InAlP2 [P3m1] / r²SCAN / calculated band gap: 1.79 eV [observed: In0.5Al0.5P (zincblende random alloy, F-43m): smallest direct gap = 2.6 eV (film, low-temperature optical absorption)]
La3Ni2N6 [No. 139] / SOGGA / near-Fermi-level density of states (DOS, window half-width ≈ 0.4 eV): 0.683 states/eV per atom
ZrNbMo2Cr4C4 [No. 107], under 5 GPa / r²SCAN / volume: 11.3 Å³ per atom
MnRhCoGe [No. 216] / r²SCAN / net magnetization: 1.26 μB/atom [observed: saturation moment per atom = 1.225 μB (LiMgPdSn-type (Y-type) cubic Heusler, 5 K, vibrating sample magnetometry up to 50 kOe)]